Simulation summary

Sc4ZrN4 (C2/m, #12) | r2SCAN meta-GGA | V/N: 13.0 Å³ per atom
stannite-type copper zinc tin sulfide | HSE06 hybrid DFT | calculated VBM–CBM gap: 1.26 eV
CuBeP (P4/nmm) | r2SCAN meta-GGA | V/N: 12.5 Å³ per atom
chalcopyrite CuBSe2, interstitial hydrogen (H(i)) | the study of a defect in HSE06 (with r²SCAN's lattice and size correction) | acceptor transition level of the defect above the valence band maximum (HSE06): 0.56 eV | min(ET − EV, EC − ET) for the deepest defect level in HSE06: 0.56 eV
Ta4FeSiB2 (I4/mcm, #140), (102) surface plane | r2SCAN meta-GGA | E_vac − EF: 4.18 eV
Th3CO4 (R-3m) | r2SCAN meta-GGA | density: 10.06 g/cm^3 | energy relative to the most stable decomposition products: 33 meV per atom | cohesive energy Ec: 7.82 eV/atom
AgCd8 (I4/mmm) | r2SCAN meta-GGA | V/N: 20.9 Å³ per atom
Cs3Ti5O11 (P2_1/m, #11) | r2SCAN meta-GGA | density: 4.72 g/cm^3 | energy relative to the most stable decomposition products: 36 meV per atom | cohesive energy Ec: 5.97 eV/atom | DOS(EF): 0.16 per eV per atom
Tl2Cr3O12 (P21/c) | r²SCAN+U | V/N: 16.2 Å³ per atom; vs observed: Tl2Cr3O12 (Pbcn): volume = 14.35 Å³/atom (293 K, diffraction)
AcBiAl2O6 (Pmc2_1, #26) | HSE06 (on a learned potential's structures, which DFT didn't relax again where its forces were small, with any size correction from that potential's own relaxations, and in HSE06's lattice) | copper interstitial migration energy along the most favorable pathway (HSE06): 1.74 eV
Pd2Cd3 (P2/m, #10) | r²SCAN+rVV10 | bulk modulus B0: 115 GPa
Ca7Nb2O12 (P2/c, #13), (100) surface plane | r2SCAN meta-GGA (remark: may be polar) | γ_surf: 1.70 J m-2
Zr36Ni11SnN12 (Pmm2, #25) | r2SCAN meta-GGA | E_f: -1.04 eV/atom
ZrTiCo4 (F-43m, #216), (100) surface plane | r2SCAN meta-GGA | γ_surf: 2.51 J m-2
tristrontium silicate (Sr3SiO5) (P6_3mc, #186), (0001) surface plane | r2SCAN meta-GGA (remark: may be polar) | γ_surf: 1.26 J m-2
Hg3CdS4 (I-42m, #121) | HSE06 hybrid DFT | calculated VBM–CBM gap: 0.82 eV
YHfRu2 (Fm-3m) | r2SCAN meta-GGA | E_f: -0.55 eV/atom
Co3Ni2Ga (C2/m), (401) surface | r2SCAN meta-GGA | γ_surf: 1.91 J m-2
LiGdHg16Be2Se20 (P1), (-111) surface | r²SCAN+rVV10 | γ_surf: 0.37 J m-2
Cd6Si2As5Cl5 (C2, #5) | r2SCAN meta-GGA | rigidity modulus: 17 GPa | tensile modulus: 44 GPa
Al2SnO4 (Ama2, #40), (010) surface plane | r2SCAN meta-GGA | γ_surf: 1.05 J m-2
CuFe3(PO4)4 (Pm, #6) | r²SCAN+U+rVV10 | density: 3.84 g/cm^3 | energy relative to the most stable decomposition products: 45 meV per atom
HgIn14Ge6S28 (P-1, #2) | r²SCANh | energy relative to the most stable decomposition products: 90 meV per atom
niobium ditelluride (NbTe2) (R-3c, #167) | rev-vdW-DF2 | V/N: 28.1 Å³ per atom; vs observed: NbTe2 (C2/m): volume = 26.20 Å³/atom (diffraction)